In experiments on MnCuAs (tetragonal Cu2Sb type, P4/nmm), the ordered moment is 3.6 μB (film, for Mn, 300 K, neutron diffraction). At the r2SCAN level, tetragonal MnCuAs in P4/nmm shows a maximum magnetic moment on an individual atom of 3.97 μ_B, a saturation magnetic polarisation Js of 0.00 T, a magnitude of the spin polarization at the Fermi level of 0.0 % and a ferromagnetic stabilization energy relative to the lowest competing magnetic order of -155 meV per magnetic atom.